{"compound": "white tin (Sn)", "system": "(001)-plane biaxial strain: +3%, cell clamped out of plane", "method": "GFN1-xTB (tight binding)", "energy difference ΔE with respect to the unstrained lattice [meV/atom]": 31.19, "mean in-plane stress σ∥ (positive = tensile) [GPa]": 6.805}
{"compound": "zinc-blende InP", "space_group": "#216", "method": "HSE06 hybrid DFT", "calculated electronic band gap [eV]": 1.5, "lab value": "band gap 1.35 eV (sphalerite, at Γ)"}
{"compound": "ScGe2SbTe5", "space_group": "P3m1", "system": "-1% biaxial strain in the (0001) plane", "method": "rev-vdW-DF2", "calculated direct band gap [eV]": 0.428}
{"compound": "intermetallic LuCuSn", "space_group": "#186", "system": "-0.8% biaxial strain parallel to (10-10)", "method": "PBE+rVV10L", "mean density of states in a window of roughly ±0.2 eV centred on EF [states/eV per atom]": 0.155}
{"compound": "SnGeSi2O8", "space_group": "#5", "system": "ε_[100] = +2%, uniaxial", "method": "HSE06@PBE", "calculated electronic band gap [eV]": 5.1}
{"compound": "TaMoCN", "space_group": "#156", "method": "r2SCAN meta-GGA", "cell volume per atom [Å³ per atom]": 11}
{"compound": "ZrTi4Nb3N8 (zirconium titanium niobium nitride)", "space_group": "#160", "system": "at a pressure of 10 GPa", "method": "r2SCAN meta-GGA", "unit-cell edge length a [angstrom]": 3.031, "unit-cell parameter c [angstrom]": 60.03, "ρ_calc [g cm⁻³]": 7.024, "mean nearest-neighbour distance [angstrom]": 2.127, "minimum first-shell distance around Nb [angstrom]": 2.180, "distance from niobium to the furthest atom in its first coordination sphere [angstrom]": 2.195}
{"compound": "CdHg5Te6", "space_group": "C2", "method": "DFT (PBE)", "E_f [eV atom⁻¹]": -0.1}
{"compound": "TiWO5 (titanium tungsten oxide)", "space_group": "#107", "method": "DFT-LDA", "E_f [eV atom⁻¹]": -2.7}
{"compound": "trigonal Te", "system": "-2% biaxial strain parallel to (0001)", "method": "DFT (PBE)", "remark": "doubtful: the gap is so narrow that the bands may be crossed or inverted", "calculated electronic band gap [eV]": 0.0, "lab value": "unstrained Te (P3121): band gap 0.33 eV (0 K)"}
{"compound": "HfTi2NbN4", "space_group": "P2/m", "method": "PET-MAD-S 1.6 (machine-learned potential)", "incompressibility [GPa]": 245}
{"compound": "BaPbTiSnO6", "space_group": "F-43m", "system": "-1.2% uniaxial strain along [001]", "method": "DFT (PBE)", "cell volume per atom [Å³ per atom]": 13}
{"compound": "InGa3TeSe3", "space_group": "P3m1", "system": "+1.5% biaxial strain in the (0001) plane", "method": "r2SCAN+rVV10", "remark": "without LO-TO splitting", "maximum zone-center phonon frequency (no LO-TO splitting) [cm-1]": 292}
{"compound": "SiGe", "space_group": "Pmma", "method": "PET-MAD-S 1.6 (machine-learned potential)", "lowest zone-center optical phonon frequency (negative if imaginary) [cm-1]": 111.0}
{"compound": "MnSnS3", "space_group": "R3m", "method": "rev-vdW-DF2", "mean density of states in a window of roughly ±0.2 eV centred on EF [states/eV per atom]": 0.410, "spin polarization ratio near the Fermi energy [%]": -64.64, "maximum local spin moment [μB]": 2.843}
{"compound": "SiGe5N8", "space_group": "Cc", "method": "DFT (PBEsol)", "remark": "doubtful", "E_f [eV atom⁻¹]": -0.3}
{"compound": "SnSi4CGe4", "space_group": "#8", "method": "GFN1-xTB (tight binding)", "cell volume per atom [Å³ per atom]": 21}
{"compound": "intermetallic GaSn3", "space_group": "#225", "system": "at a pressure of 6 GPa", "method": "DFT (PBE)", "calculated electronic band gap [eV]": 0.0}
{"compound": "BiFeO3 (bismuth iron oxide)", "space_group": "#161", "method": "DFT (PBEsol)", "remark": "not the ground state", "unit-cell edge length a [angstrom]": 5.455, "unit-cell parameter c [angstrom]": 13.38, "ρ_calc [g cm⁻³]": 9.039, "mean nearest-neighbour distance [angstrom]": 2.027, "minimum first-shell distance around Fe [angstrom]": 1.942, "distance from iron to the furthest atom in its first coordination sphere [angstrom]": 1.980, "lab value": "a = 5.571, c = 13.868 Å (rhombohedrally distorted perovskite, single crystal, 300 K, hexagonal setting, single-crystal X-ray diffraction), density 8.31 g/cm³ (polycrystal, pycnometer)"}
{"compound": "Ga2AsBi", "space_group": "#115", "method": "DFT (PBEsol)", "cell volume per atom [Å³ per atom]": 27}
{"compound": "Mg2GeO4", "space_group": "#164", "method": "MACE-MPA-0 (machine-learned potential)", "modulus of rigidity (Hill average) [GPa]": 57.10, "Hill Young's modulus EH [GPa]": 145.7, "elastic stiffness c11 [GPa]": 159.9, "elastic stiffness c12 [GPa]": 72.63, "elastic stiffness c13 [GPa]": 56.80, "elastic stiffness c33 [GPa]": 308.1, "lab value": "Mg2GeO4 (spinel, Fd-3m): shear modulus 110 GPa (single crystal, 298 K)"}
{"compound": "In6Se7 (indium selenide)", "space_group": "#11", "system": "at a pressure of 6 GPa", "method": "DFT (PBEsol)", "calculated electronic band gap [eV]": 0.0, "lab value": "In6Se7 (monoclinic, In6Te7 type, P21/m) at ambient pressure: band gap 0.34 eV (indirect)"}
{"compound": "Cu2GaAlTe4 (copper gallium aluminum telluride)", "space_group": "#82", "system": "-0.5% biaxial strain parallel to (001)", "method": "DFT (PBEsol)", "calculated direct band gap [eV]": 0.702, "lab value": "Cu2GaAlTe4 (alloy, I-42d): band gap 1.42 eV (nanostructure)"}
{"compound": "TiSi7C8", "space_group": "P3m1", "method": "DFT-LDA", "remark": "without LO-TO splitting", "maximum zone-center phonon frequency (no LO-TO splitting) [cm-1]": 928}
{"compound": "Pt2Ni6GeSi7", "space_group": "Pm", "method": "DFT (PBE)", "minimum first-shell distance around Ni [angstrom]": 2.245, "distance from nickel to the furthest atom in its first coordination sphere [angstrom]": 2.853}
{"compound": "Ba2SrZr3O9 (barium strontium zirconium oxide)", "space_group": "#164", "method": "WC", "directionally averaged hole effective mass (harmonic mean) [m_e]": 1.216}
{"compound": "Ag2PbPI", "space_group": "#156", "method": "DFT-LDA", "directionally averaged hole effective mass (harmonic mean) [m_e]": 0.286}
{"compound": "MoTe2", "system": "sheet, +0.8% uniaxial strain in its plane, at right angles to a shortest lattice vector", "method": "r2SCAN meta-GGA", "calculated electronic band gap [eV]": 1.1}
{"compound": "SiS2", "space_group": "Pa-3", "method": "r2SCAN+D3(BJ)", "remark": "doubtful: it includes the strain energy of another functional's geometry", "E_f [eV atom⁻¹]": -0.3, "lab value": "SiS2 (Ibam): formation enthalpy -250.6 kJ/mol (298 K)"}
{"compound": "Ta6Co16GeSi6", "space_group": "Fm-3m", "method": "DFT (PBE)", "unit-cell edge length a [angstrom]": 11.19}
{"compound": "Fe4S2TeSe", "space_group": "#187", "method": "DFT (PBEsol)", "E_f [eV atom⁻¹]": -0.1}
{"compound": "KTaO3 (potassium tantalum oxide)", "space_group": "#63", "method": "DFT-LDA", "energy difference ΔE with respect to the Pnma phase [meV/atom]": 62.54}